DFT results

Crystal; Space group; Case; Method; V/N [Å3/atom]; observed
Nb3Ru; Immm; -; DFT-r2SCAN; 16.8; -
Au6PdAg; I4/mmm; -; MS0; 16.5; -
Cl3F; Cmc21; -; HSE06+D3; 28.6; -
CdSnAsBi; I212121; -; DFT-r2SCAN; 32.9; -
CaB2ZrO6; R-3c; -; HISS+SOC; 11.4; -
GaNiRuSc; F-43m; -; DFT-r2SCAN; 14.1; -
Au2Sr; Fd-3m; -; PET-MAD-S 1.6 (machine-learned potential); 22.9; Au2Sr (Imma): volume = 24.15 Å³/atom (diffraction)
Sn2PbSi; P3m1; at 1.5 GPa; BEEF-vdW; 33.3; -